Calculated properties

| crystal | space group | functional | volume [Å³/atom] | measured |
|---|---|---|---|---|
| CaCO3 | R32 | DFT (PBEsol) | 12 | CaCO3 (R-3c): volume 12.24 Å³/atom (diffraction) |